Computed values

TaIr3Al2 in P4/mmm by r²SCAN → DOS near E_F (about ±0.2 eV) 0.254 states/eV per atom
SnFe4Ti3 in P4/mmm, no. 123, on the lattice of Ti3Fe4Ga by BLYP → DOS near E_F (about ±0.2 eV) 0.400 states/eV per atom
Ta3VCo2 in Fmm2, +1% uniaxial strain along [001] by optPBE-vdW → DOS near E_F (about ±0.2 eV) 0.957 states/eV per atom, strain energy per atom 0.796 meV atom⁻¹, σ (uniaxial, tension positive) 1.719 GPa
Ti3Hf3Ge2Si in P-62m, no. 189 by r2SCAN+rVV10 → DOS near E_F (about ±0.2 eV) 0.463 states/eV per atom
MoNiCu2O6 in R3, no. 146 by LDA+U → DOS near E_F (about ±0.2 eV) 0.232 states/eV per atom, near-E_F spin polarization -98.24 %, maximum local spin moment 1.750 μB
L12 Ni3Pt by optPBE-vdW → DOS near E_F (about ±0.2 eV) 1.677 states/eV per atom, Fermi velocity averaged over the Fermi surface 2.452 10⁵ m/s, near-E_F spin polarization -65.73 %, maximum local spin moment 0.696 μB
Zr4NiGaN2 in P-6m2, -0.75% biaxial strain in the (0001) plane by GGA-PBEsol → DOS near E_F (about ±0.2 eV) 0.670 states/eV per atom, strain energy per atom 1.425 meV atom⁻¹, ⟨σ_∥⟩ (tension positive) -2.161 GPa
CrB-type ZrSi by LDA → DOS near E_F (about ±0.2 eV) 0.262 states/eV per atom, Fermi velocity averaged over the Fermi surface 5.005 10⁵ m/s
SnGePb4 in Cm, no. 8, at 4 GPa by LDA → DOS near E_F (about ±0.2 eV) 0.189 states/eV per atom
SnAuCu6 in P-6m2, no. 187 by r²SCAN → DOS near E_F (about ±0.2 eV) 0.316 states/eV per atom
2H-NbS2 by MS1 → DOS near E_F (about ±0.2 eV) 0.881 states/eV per atom
PbMo3Nb3Ge in R3, no. 146, +1% uniaxial strain along [0001] by HSEsol+SOC → DOS near E_F (about ±0.2 eV) 0.337 states/eV per atom
Al5AgMoNb in Pmm2, no. 25 by GGA-PBEsol → DOS near E_F (about ±0.2 eV) 0.341 states/eV per atom, isotropic shear modulus μ (Hill approximation) 89.80 GPa, modulus of elasticity (Hill average) 222.2 GPa, Poisson's ratio from the Hill-averaged bulk and shear moduli 0.237, polycrystalline longitudinal elastic wave velocity v_l 6.711 km s⁻¹, S-wave velocity of the polycrystalline material 3.939 km s⁻¹
Sn2Ag7 in P-3m1, no. 164 by r²SCAN → DOS near E_F (about ±0.2 eV) 0.223 states/eV per atom
antiperovskite InSc3N, at 4.5 GPa by GGA-PBEsol → DOS near E_F (about ±0.2 eV) 0.438 states/eV per atom
SnIrSe4 in P2/m, no. 10 by r2SCAN+D3(BJ) → DOS near E_F (about ±0.2 eV) 0.389 states/eV per atom
TiHfF6 in Fm-3m, no. 225 by WC → DOS near E_F (about ±0.2 eV) 0.733 states/eV per atom, near-E_F spin polarization 100 %, maximum local spin moment 1.273 μB
Ni2PtFeCo2 in P4mm, no. 99 by GGA-PBEsol → DOS near E_F (about ±0.2 eV) 1.236 states/eV per atom, near-E_F spin polarization -71.82 %, maximum local spin moment 2.668 μB
Pt2Ge in P6_3/mmc, no. 194 by HSE → DOS near E_F (about ±0.2 eV) 0.358 states/eV per atom
SnMn3 in P6_3/mmc, no. 194, at 4 GPa by rVV10 → DOS near E_F (about ±0.2 eV) 0.917 states/eV per atom, near-E_F spin polarization 11.68 %, maximum local spin moment 1.667 μB, magnetocrystalline anisotropy energy E_MCA (positive favors an easy axis) -0.070 meV atom⁻¹, MCA energy density (+ easy axis, − easy plane) -0.821 MJ/m³, orbital moment of the most magnetic element 0.022 μB; vs experiment: SnMn3 (P63/mmc) at ambient pressure: ordered moment = 3 μB (for Mn, by neutron diffraction)
Al3Sc5 in P4/mmm, no. 123 by GGA-PBEsol → DOS near E_F (about ±0.2 eV) 0.825 states/eV per atom
In2Pd3 in P-3m1, no. 164 by r2SCAN-L → DOS near E_F (about ±0.2 eV) 0.480 states/eV per atom
SnNiPt2 in P4/mmm, no. 123 by PBEsol+SOC → DOS near E_F (about ±0.2 eV) 0.427 states/eV per atom
AlLa2O2 in I4/mmm, no. 139, on the lattice of La2InO2 by r²SCAN → DOS near E_F (about ±0.2 eV) 0.935 states/eV per atom
Ru2CeCP in Cmcm, no. 63, +2.25% biaxial strain in the (001) plane, other dimensions held by GGA-PBEsol → DOS near E_F (about ±0.2 eV) 1.330 states/eV per atom, strain energy per atom 20.86 meV atom⁻¹, ⟨σ_∥⟩ (tension positive) 9.788 GPa
Ga4BAs4Sb in R3m by v2-sregTM → DOS near E_F (about ±0.2 eV) 0.046 states/eV per atom
CoPdO2 delafossite, -2% uniaxial strain along [0001] by LDA → DOS near E_F (about ±0.2 eV) 0.207 states/eV per atom, Fermi velocity averaged over the Fermi surface 4.264 10⁵ m/s
Pt3SSe3Te2 in Cm, no. 8 by rev-vdW-DF2 → DOS near E_F (about ±0.2 eV) 0.295 states/eV per atom
Ir2Nb in Fd-3m, no. 227 by LDA → DOS near E_F (about ±0.2 eV) 1.242 states/eV per atom
BiLa2As in P4/mmm, no. 123 by r2SCAN-L → DOS near E_F (about ±0.2 eV) 0.068 states/eV per atom
B2 RuTi in Pm-3m, no. 221, +6.75% shear strain between [110] and [001] by LDA → DOS near E_F (about ±0.2 eV) 0.265 states/eV per atom, Fermi velocity averaged over the Fermi surface 7.051 10⁵ m/s
AgCrZr2 in P4/mmm, no. 123 by LAK → DOS near E_F (about ±0.2 eV) 0.920 states/eV per atom, Fermi velocity averaged over the Fermi surface 3.155 10⁵ m/s